Simulation summary

We ran HSE on BaAu₂P₄ in Fddd and found that its V/N is 23.3 Å3/atom. In the lab, BaAu2P4 (Fddd) shows a volume of 22.54 Å³/atom (293 K, diffraction).

When rock-salt CdS in Fm-3m (at 2.5 GPa) is calculated with HSE, the V/N is 19.8 Å3/atom. In the lab, CdS (F-43m) at ambient pressure shows a volume of 24.81 Å³/atom (diffraction).

When L12 TiPd₃ in Pm-3m ((111) in-plane biaxial strain of -2.4%) is calculated with MEAM (force field), the V/N is 14.5 Å3/atom. In experiments on unstrained TiPd3 (Pm-3m), the volume is 13.94 Å³/atom (diffraction).

We ran optB86b-vdW on LiTaIrAl in F-43m and found that its V/N is 14.5 Å3/atom.

We ran MACE-MPA-0 (machine-learned potential) on CoNiAu₂Sn₈ in Cmmm and found that its V/N is 23.4 Å3/atom.

We ran GGA-PBEsol on SrLa₂Cu₃Ag₃ in P-62m (uniaxial strain ∥ [11-20]: +1.6%) and found that its V/N is 22.4 Å3/atom.

When CIN in R3m (at 2 GPa) is calculated with rVV10, the V/N is 21.9 Å3/atom.

When N-niobia in C2/m ((100) in-plane biaxial strain of -1.5%) is calculated with HSE, the V/N is 13.8 Å3/atom. As measured, unstrained Nb2O5 (C2/c) has a volume of 11.91 Å³/atom (diffraction).